Computed values

When tetragonal Ni2CuAl in P4/mmm is calculated with r2SCAN, the theoretical density is 7.705 g cm⁻³, the ⟨dNN⟩ is 2.478 Å, the a is 3.666 Å, the cell parameter along the c axis is 3.333 Å and the ⟨dNN⟩ (Ni site, 12-fold coordination) is 2.516 Å.
When 1T-TiSe2 in P-3m1 is calculated with r2SCAN+D3(BJ), the theoretical density is 5.229 g cm⁻³, the ⟨dNN⟩ is 2.545 Å, the a is 3.529 Å, the cell parameter along the c axis is 6.061 Å and the ⟨dNN⟩ (Ti site, 2-fold coordination) is 2.545 Å. Experiment gives TiSe2 (P-3m1) a density of 5.26 g/cm³ (hexagonal) and a = 3.527, c = 5.994 Å (1T, normal (high-temperature) phase).
When tetragonal La2Co4ZnGe3 in P-4m2 is calculated with r2SCAN, the theoretical density is 7.939 g cm⁻³, the ⟨dNN⟩ is 2.551 Å, the a is 4.094 Å, the cell parameter along the c axis is 9.945 Å and the mean first-shell distance at the Co site is 2.411 Å.
When Ga5Al2SbAs6 in R3m is calculated with r2SCAN, the theoretical density is 4.888 g cm⁻³, the ⟨dNN⟩ is 2.466 Å, the a is 4.058 Å, the cell parameter along the c axis is 69.58 Å and the ⟨dNN⟩ (Sb site, 4-fold coordination) is 2.576 Å.
When tetragonal MnFeGa in I4mm is calculated with PBEsol, the theoretical density is 8.371 g cm⁻³, the ⟨dNN⟩ is 2.467 Å, the a is 2.992 Å, the cell parameter along the c axis is 7.999 Å and the ⟨dNN⟩ (Fe site, 14-fold coordination) is 2.659 Å.
We ran PBEsol on monoclinic Na3Eu2BiS6 in C2/m and found that its theoretical density is 4.624 g cm⁻³, its ⟨dNN⟩ is 2.814 Å, its a is 6.981 Å, its length of lattice vector b is 12.09 Å, its cell parameter along the c axis is 6.986 Å and its ∠(a, c) of the conventional cell is 109.4 degrees.
We ran r2SCAN+D3(BJ) on SbAs3S2Se4 in Cm and found that its theoretical density is 4.945 g cm⁻³, its ⟨dNN⟩ is 2.456 Å, its a is 19.13 Å, its length of lattice vector b is 3.751 Å, its cell parameter along the c axis is 6.869 Å and its ∠(a, c) of the conventional cell is 98.17 degrees.
When MgPd2O3 in Immm is calculated with PBEsol, the theoretical density is 7.458 g cm⁻³, the ⟨dNN⟩ is 2.123 Å, the a is 3.083 Å, the length of lattice vector b is 4.297 Å, the cell parameter along the c axis is 9.585 Å and the ⟨dNN⟩ (Pd site, 6-fold coordination) is 2.244 Å.
When tetragonal Mo2Ru3RhSi2 in I4mm is calculated with r2SCAN, the theoretical density is 10.11 g cm⁻³, the ⟨dNN⟩ is 2.534 Å, the a is 4.006 Å, the cell parameter along the c axis is 13.40 Å, the mean Ru–neighbor distance (13 nearest neighbors) is 2.701 Å and the mean Rh–neighbor distance (13 nearest neighbors) is 2.715 Å.
When hexagonal FeB2 in P63/mmc is calculated with r2SCAN, the theoretical density is 5.710 g cm⁻³, the ⟨dNN⟩ is 1.875 Å, the a is 2.791 Å, the cell parameter along the c axis is 6.677 Å and the ⟨dNN⟩ (Fe site, 8-fold coordination) is 2.059 Å.
We ran r2SCAN on monoclinic Sn6S5Se in C2/m and found that its theoretical density is 5.258 g cm⁻³, its ⟨dNN⟩ is 2.855 Å, its a is 7.149 Å, its length of lattice vector b is 12.46 Å, its cell parameter along the c axis is 7.163 Å and its ∠(a, c) of the conventional cell is 109.6 degrees.
When trigonal CsCdYF6 in P312 is calculated with r2SCAN, the theoretical density is 3.784 g cm⁻³, the ⟨dNN⟩ is 2.284 Å, the a is 6.035 Å, the cell parameter along the c axis is 6.236 Å and the ⟨dNN⟩ (Cs site, 6-fold coordination) is 3.040 Å.
When KRb2TeF in P4/mmm is calculated with PBEsol, the theoretical density is 3.766 g cm⁻³, the ⟨dNN⟩ is 2.911 Å, the a is 5.440 Å, the cell parameter along the c axis is 5.313 Å and the ⟨dNN⟩ (K site, 2-fold coordination) is 2.657 Å.
When tetragonal HfTiMoNi in P4mm is calculated with r2SCAN, the theoretical density is 10.00 g cm⁻³, the ⟨dNN⟩ is 2.704 Å, the a is 3.196 Å, the cell parameter along the c axis is 6.193 Å and the ⟨dNN⟩ (Ni site, 14-fold coordination) is 2.917 Å.
When orthorhombic ReB in Pnma is calculated with r2SCAN, the theoretical density is 16.01 g cm⁻³, the ⟨dNN⟩ is 2.002 Å, the a is 6.192 Å, the length of lattice vector b is 2.849 Å, the cell parameter along the c axis is 4.634 Å and the ⟨dNN⟩ (Re site, 7-fold coordination) is 2.392 Å.
We ran r2SCAN on monoclinic CrAu5 in P2/m (remark: not the ground state) and found that its theoretical density is 16.67 g cm⁻³, its ⟨dNN⟩ is 2.870 Å, its a is 4.101 Å, its length of lattice vector b is 4.070 Å, its cell parameter along the c axis is 6.518 Å and its ∠(a, c) of the conventional cell is 108.3 degrees.
We ran r2SCAN on monoclinic TlPF4 in C2 and found that its theoretical density is 4.751 g cm⁻³, its ⟨dNN⟩ is 1.886 Å, its a is 8.281 Å, its length of lattice vector b is 4.805 Å, its cell parameter along the c axis is 6.052 Å and its ∠(a, c) of the conventional cell is 115.3 degrees.
We ran r2SCAN on monoclinic TaTi3Si4 in Pm and found that its theoretical density is 6.130 g cm⁻³, its ⟨dNN⟩ is 2.478 Å, its a is 4.994 Å, its length of lattice vector b is 3.657 Å, its cell parameter along the c axis is 6.480 Å and its ∠(a, c) of the conventional cell is 90.08 degrees.
We ran r2SCAN on BaSiF6 in Fm-3m (+3% biaxial strain in the (001) plane) and found that its theoretical density is 2.798 g cm⁻³, its ⟨dNN⟩ is 1.809 Å, its minimum first-shell distance around Si is 1.695 Å, its longest Si–neighbour distance in the first coordination sphere is 1.705 Å and its out-of-plane strain ε⊥ for the (001) orientation is -0.539 %. In experiments on unstrained BaSiF6 (R-3m), the density is 4.279 g/cm³ (288 K).
When Zn4SeSPo2 in I-4 is calculated with r2SCAN, the theoretical density is 6.344 g cm⁻³, the ⟨dNN⟩ is 2.468 Å, the a is 5.928 Å, the cell parameter along the c axis is 11.78 Å and the ⟨dNN⟩ (Zn site, 4-fold coordination) is 2.570 Å.
When orthorhombic Ce2Fe3CoP4 in C222 is calculated with PBEsol, the theoretical density is 7.320 g cm⁻³, the ⟨dNN⟩ is 2.338 Å, the a is 5.277 Å, the length of lattice vector b is 10.27 Å, the cell parameter along the c axis is 5.277 Å and the mean Fe–neighbor distance (4 nearest neighbors) is 2.175 Å.
We ran r2SCAN on monoclinic K4AuI2Cl in P2/m and found that its theoretical density is 3.406 g cm⁻³, its ⟨dNN⟩ is 3.328 Å, its a is 8.294 Å, its length of lattice vector b is 4.796 Å, its cell parameter along the c axis is 8.351 Å and its ∠(a, c) of the conventional cell is 109.4 degrees.
We ran r2SCAN on orthorhombic Lu2S2Te in Immm and found that its theoretical density is 6.387 g cm⁻³, its ⟨dNN⟩ is 2.731 Å, its a is 4.080 Å, its length of lattice vector b is 5.254 Å, its cell parameter along the c axis is 13.14 Å and its ⟨dNN⟩ (Lu site, 6-fold coordination) is 2.780 Å.
We ran r2SCAN on tetragonal Au5Ni in P4/mmm and found that its theoretical density is 17.69 g cm⁻³, its ⟨dNN⟩ is 2.772 Å, its a is 2.914 Å, its cell parameter along the c axis is 11.53 Å and its ⟨dNN⟩ (Ni site, 12-fold coordination) is 2.725 Å.
We ran r2SCAN+D3(BJ) on CdI2-type PtO2 and found that its theoretical density is 10.93 g cm⁻³, its ⟨dNN⟩ is 2.034 Å, its a is 3.131 Å, its cell parameter along the c axis is 4.063 Å and its ⟨dNN⟩ (Pt site, 6-fold coordination) is 2.034 Å. In the lab, PtO2 (P-3m1) shows a density of 10.2 g/cm³ and a = 3.08, c = 4.19 Å (hexagonal).
We ran r2SCAN on orthorhombic Sr2Pt2Al in Immm and found that its theoretical density is 8.232 g cm⁻³, its ⟨dNN⟩ is 2.803 Å, its a is 4.212 Å, its length of lattice vector b is 5.857 Å, its cell parameter along the c axis is 9.688 Å and its ⟨dNN⟩ (Al site, 4-fold coordination) is 2.545 Å.
When hexagonal WReS4 in P-6m2 is calculated with r2SCAN+D3(BJ), the theoretical density is 7.686 g cm⁻³, the ⟨dNN⟩ is 2.395 Å, the a is 3.196 Å, the cell parameter along the c axis is 12.17 Å and the ⟨dNN⟩ (Re site, 6-fold coordination) is 2.378 Å.
We ran r2SCAN on hexagonal Ta4ZnAlN2 in P-6m2 and found that its theoretical density is 12.77 g cm⁻³, its ⟨dNN⟩ is 2.349 Å, its a is 2.959 Å, its cell parameter along the c axis is 14.47 Å and its ⟨dNN⟩ (Ta site, 3-fold coordination) is 2.193 Å.
When monoclinic SrZrBi2O8 in C2/m is calculated with r2SCAN, the theoretical density is 6.928 g cm⁻³, the ⟨dNN⟩ is 2.125 Å, the a is 7.332 Å, the length of lattice vector b is 6.959 Å, the cell parameter along the c axis is 6.809 Å and the ∠(a, c) of the conventional cell is 90.01 degrees.
We ran r2SCAN on orthorhombic TaIrAl in Imma and found that its theoretical density is 14.50 g cm⁻³, its ⟨dNN⟩ is 2.629 Å, its a is 4.991 Å, its length of lattice vector b is 5.275 Å, its cell parameter along the c axis is 6.961 Å and its ⟨dNN⟩ (Ir site, 6-fold coordination) is 2.556 Å.
We ran r2SCAN on monoclinic KSbO2 in C2/c and found that its theoretical density is 4.249 g cm⁻³, its ⟨dNN⟩ is 2.145 Å, its a is 7.877 Å, its length of lattice vector b is 8.328 Å, its cell parameter along the c axis is 5.598 Å and its ∠(a, c) of the conventional cell is 124.8 degrees.
When GaAl2BSb4 in Pm is calculated with r2SCAN, the theoretical density is 4.921 g cm⁻³, the ⟨dNN⟩ is 2.485 Å, the a is 5.969 Å, the length of lattice vector b is 4.174 Å, the cell parameter along the c axis is 8.419 Å and the ∠(a, c) of the conventional cell is 90.11 degrees.